Calculated properties

| compound | space group | case | method | remark | result | observed |
|---|---|---|---|---|---|---|
| BaLaCuO2(BO3) | #100 | - | r²SCAN | - | magnetic moment 0.00 Bohr magnetons per atom | - |
| LiTaNi2Sb2 | #122 | gap: HSE06, wavelength: 589, thickness: 500 | an independent-particle absorption spectrum (r2SCAN, shifted to HSE06's gap) | - | theoretical blueshift of the optical absorption onset from the electronic band gap 0.67 eV; spread in the absorption edge across light polarizations 0.02 eV; absorption coefficient at 589 nm 43.43 per μm; theoretical maximum solar cell efficiency for a film 500 nm thick 12.9 % | - |
| double perovskite Ba2CdWO6 | Fm-3m | - | PBE0 | - | volume 14.6 Å^3/atom | - |
| GdNi2Si | #63 | - | r²SCAN | the magnetic order is undecided | magnetic moment 1.83 Bohr magnetons per atom | - |
| TlHgF3 | #161 | - | HSE06 | - | volume 18.6 Å^3/atom | - |
| YMnNi4 | Cmmm | - | r²SCAN | - | largest atomic magnetic moment 3.50 μ_B; magnetic polarization J 0.67 T; magnitude of the spin polarisation of the Fermi-level density of states 41 %; ferromagnetic stabilization energy relative to the lowest competing magnetic order 86 meV per magnetic atom | - |
| tetragonal BaMoO4 | - | - | evGW0 | - | theoretical energy gap 6.97 eV | optical gap 4.43 eV (at an unstated temperature, by optical absorption, on a single crystal) |
| PaN2 | P21/c | - | r²SCAN | - | formation enthalpy -1.60 eV/atom | - |